Simulation summary

Experiment gives unstrained CsMgCl3 (P63/mmc) a band gap of 8.5 eV. We ran HSE06@PBE on hexagonal CsMgCl3 (space group P63/mmc) (-1.2% biaxial strain in the (0001) plane) and found that its computed bandgap is 6.52 eV.

We ran HSE06@PBE on ordered In0.5Ga0.375Al0.125N (space group P-4) and found that its computed bandgap is 1.62 eV.